The neutral Te self-interstitial in ordered NbWS0.5Te3.5 (P3m1, #156) (relative to the pure elements, supercell of 36 atoms) was studied in MACE-MPA-0 (machine-learned potential) (remark: doubtful: it includes the strain energy of another functional's geometry), where its E_f equals 2.18 eV. Within SevenNet-0 (machine-learned potential), the Y2RhAl4Ge2 (100) surface (I4/mmm, #139) (film thickness 4.2 Å) is found to have a surface energy σ of 1.13 J/m². Within BEEF-vdW, Ni3PtO8 (P-3m1, #164) is found to have a hole effective mass (harmonic mean over directions) of 3.370 m₀, a highest Γ-point phonon frequency of the simulation cell of 595.4 cm⁻¹ and a mixing enthalpy with respect to P-3m1 NiO2 and P-3m1 PtO2 of 13.96 meV per atom. Within SevenNet-l3i5 (machine-learned potential), Au on the Co site in TaCoCuAl (P4mm, #99) (1 out of 8) is found to have a ΔE_sub of 1.21 eV. Within HSE, the SrCaNI (11-20) surface (R-3m, #166) (film thickness 3.9 Å) is found to have an electron affinity (EA) of 1.68 eV. the BaPd2InAl (100) surface (P4/nmm, #129) (film thickness 9.1 Å) was studied in mBEEF, where its E_vac − EF equals 3.38 eV. A neutral Nb vacancy (next to 5 Nb and 3 Rh) in Nb4Rh (R-3m) (35-atom cell, Nb-rich) was studied in r²SCAN, where its E_f equals 2.52 eV. the TaNb2W8 (001) surface (C2/m, #12) (film thickness 20.6 Å) was studied in N12, where its E_vac − EF equals 3.53 eV. the Hf5Te4 (110) surface (I4/m, #87) (film thickness 15.0 Å) was studied in GGA-PBEsol, where its E_vac − EF equals 3.54 eV. Within r²SCAN, the Ti5Se4 (101) surface (I4/m, #87) (film thickness 9.7 Å) is found to have an average nearest-neighbor distance of 2.526 angstrom, a distance between the top and bottom atomic planes of the slab of 8.481 angstrom and a shortest interatomic distance of 2.426 angstrom. Within r²SCAN, the TiTa2Nb6 (001) surface (C2/m, #12) (film thickness 5.0 Å) is found to have a surface energy σ of 2.68 J/m². Within r2SCAN+D3(BJ), F on the O site (next to 4 La) in pyrochlore La2Ir2O7 (1 out of 28) is found to have a ΔE_sub of -0.26 eV. Within r2SCAN+D4, demicheleite-(Cl) (BiSCl) (Pnma) is found to have a cell volume per atom of 25.9 A^3/atom. In the lab, it shows a volume of 25.79 Å³/atom (diffraction). Within HISS, a neutral vacant Sb site (4-fold site) in RbMg4Sb3 (P4/mmm, #123) (calculated in a cell of 32 atoms) is found to have a calculated energy gap between occupied and unoccupied states of 0.000 eV and a largest atomic spin magnetic moment of 0.083 Bohr magnetons. A two-dimensional structure of 1T-NbTe2 (P-3m1, #164) (layer count 1) was studied in DFT-LDA, where its E_vac − EF equals 4.86 eV. A neutral Cl vacancy in MgAgCl3 (R-3) (40-atom cell) was studied in r²SCAN, where its mean radial shift ⟨Δr⟩ of the defect's first neighbours (negative if inward) equals -0.286 angstrom and its maximum host-atom displacement equals 1.655 angstrom.